Simulation summary

Within AM05, otavite (CdCO3) is found to have an effective isotropic shear modulus μ of 34.0 GPa, an effective isotropic Young modulus Y of 91.3 GPa, an isotropic Poisson ratio ν of 0.342, a stiffness matrix element C11 of 177 GPa, a stiffness matrix element C12 of 91.0 GPa and a stiffness matrix element C13 of 71.0 GPa. Tl2CeP2S7 (P21/c) was studied in HSE06, where its Ce spin moment equals 0.98 μ_B. Within G0W0 and the Wannier-Mott model, for the lowest exciton, which may be dark or indirect, orthorhombic Sb2Se3 (at the r2SCAN+rVV10 geometry) (remark: with the binding by the Wannier–Mott model) is found to have a computed opt. band gap of 1.45 eV. When Sb2Se3 (Pnma) is measured, the band gap is 1.18 eV (298 K). Within r2SCAN, Cu12Sb4S13 tetrahedrite is found to have a volume per atom of 18.9 Å³ per atom. When it is measured, the volume is 19.00 Å³/atom (295 K, diffraction). CrOCl (Pmmn) was studied in HSEsol, Reuss's bound, as under hydrostatic pressure, where its B_0 equals 5 GPa. Experimentally, it has a bulk modulus of 29 GPa (orthorhombic FeOCl-type layered ambient phase, single crystal, single-crystal x-ray diffraction in diamond anvil cell). LiFePO4 (Pnma) (r2SCAN-optimized structure) was studied in HSE06 (remark: on the structure from r²SCAN, of the electrons alone, at long wavelengths), where its refractive index equals 1.71 and its linear birefringence equals 0.0123. In experiments on it, the refractive index is 1.696 (triphylite, at 589 nm, least principal value) and the size of the birefringence is 0.008 (triphylite). TmAu2 (I4/mmm) was studied in rev-vdW-DF2, where its volume per atom equals 20.0 Å³ per atom. As measured, TmAu2 (I4/mmm) has a volume of 19.69 Å³/atom (diffraction). tetradymite-type Sb2Te2Se (R-3m) was studied in OFR2, where its volume per atom equals 30.5 Å³ per atom. Experiment gives Sb2Te2Se (R-3m) a volume of 30.32 Å³/atom (302 K, diffraction). Within r2SCAN, beryllonite (NaBePO4) (P21/c) (remark: of the electrons alone, at long wavelengths) is found to have a refractive index of 1.56 and a linear birefringence of 0.0100. In experiments on NaBePO4 (P21/c), the refractive index is 1.558 (beryllonite, at 589 nm, monoclinic mineral) and the size of the birefringence is 0.009 (beryllonite, single crystal, at 589 nm). baghdadite (Ca3ZrSi2O9) was studied in revPBE+D3, where its E_f equals -3.13 eV per atom. Within PBE, CsCl-type ScAg is found to have a volume per atom of 20.3 Å³ per atom. As measured, it has a volume of 19.86 Å³/atom (diffraction). Within revPBE+D3, delafossite CuFeO2 (R-3m) is found to have a lattice parameter along the a axis of 3.020 angstrom and a lattice parameter c of 17.250 angstrom. Experimentally, CuFeO2 (R-3m) has a = 3.028, c = 17.094 Å (CsCl2I type). Fe2MnGa (Fm-3m) was studied in rev-vdW-DF2 (remark: in its own antiferromagnetic order), where its net magnetic moment μ equals 0.00 Bohr magnetons per atom. GdAgGe (P-62m) was studied in r2SCANh, where its lattice parameter along the a axis equals 7.185 angstrom and its lattice parameter c equals 4.248 angstrom. Experimentally, it has a = 7.165, c = 4.234 Å (diffraction). Within PBE+D3, Ir3Ge7-type Mo3Sb7 is found to have a volume per atom of 21.7 Å³ per atom. hexagonal VSi2 was studied in BLYP, where its net magnetic moment μ equals 0.00 Bohr magnetons per atom. C15b ZrNi5 was studied in PBEsol, where its volume per atom equals 12.0 Å³ per atom. Within r2SCAN, tarapacaite (K2CrO4) is found to have a computed lowest direct bandgap of 3.34 eV. Ti2AlC MAX phase (P63/mmc) was studied in rVV10 (remark: without LO-TO splitting), where its top zone-centre optical mode equals 627 cm^-1. Within vdW-DF3-opt2, alpha-MnAs is found to have an E_f of -0.23 eV per atom. Experiment gives MnAs (P63/mmc) a formation enthalpy of -14 kcal/mol, or -0.304 eV/atom (298 K). Within SCAN, NaV2O4 (C2/c) is found to have a net magnetic moment μ of 0.43 Bohr magnetons per atom. Within RPBE, AlI3 (P21/c) (remark: it relaxed far from the starting structure) is found to have a volume per atom of 72.6 Å³ per atom. As measured, it has a volume of 41.17 Å³/atom (diffraction). trirutile ZnTa2O6 was studied in PBE+D3, where its computed lowest direct bandgap equals 2.91 eV. Measurements on ZnTa2O6 (Pbcn) find a band gap of 4.36 eV. Mn2Al3Si3O11(OH)3 (P21/m) was studied in PBE0, where its E_f equals -2.53 eV per atom. GdPt (Pnma) was studied in LDA, where its E_f equals -1.21 eV per atom. In the lab, it shows a formation enthalpy of -1.133 eV/atom (powder, direct synthesis calorimetry). rock-salt TaC (Fm-3m) was studied in r2SCAN+D4, where its stiffness matrix element C33 equals 764 GPa, its stiffness matrix element C44 equals 193 GPa and its stiffness matrix element C66 equals 193 GPa. Experiment gives TaC (Fm-3m) a C44 of 190 GPa (B1, single crystal, neutron data). Within r2SCAN+D3, L10 FePt (P4/mmm) is found to have a net magnetic moment μ of 1.77 Bohr magnetons per atom. Experiment gives it a net moment of 1.7 μB/atom. portlandite Ca(OH)2 was studied in SCAN, where its effective isotropic shear modulus μ equals 33.1 GPa, its effective isotropic Young modulus Y equals 80.2 GPa, its isotropic Poisson ratio ν equals 0.212, its stiffness matrix element C11 equals 123 GPa, its stiffness matrix element C12 equals 35.6 GPa and its stiffness matrix element C13 equals 19.5 GPa. Experimentally, Ca(OH)2 (P-3m1) has a shear modulus of 21.2 GPa (single crystal, Brillouin scattering), a Young's modulus of 52.2 GPa (single crystal, Brillouin scattering), a Poisson's ratio of 0.23 (single crystal, Brillouin scattering), a C11 of 102.8 GPa (single crystal, Brillouin scattering), a C12 of 32 GPa (portlandite, single crystal, Brillouin spectroscopy) and a C13 of 8.4 GPa (single crystal, Brillouin scattering). bixbyite Y2O3 was studied in r2SCAN, where its volume per atom equals 14.9 Å³ per atom. When Y2O3 (Ia-3) is measured, the volume is 14.81 Å³/atom (diffraction). rhombohedral CsGeBr3 (R3m) was studied in r2SCANh, where its volume per atom equals 37.3 Å³ per atom. Within RPBE, Ni2ZrAl (Fm-3m) is found to have a net magnetic moment μ of 0.00 Bohr magnetons per atom. Within RPBE, C40 CrSi2 (P6222) is found to have an E_f of -0.31 eV per atom. Measurements on it find a formation enthalpy of -23.1 kcal/mol, or -0.334 eV/atom (298 K).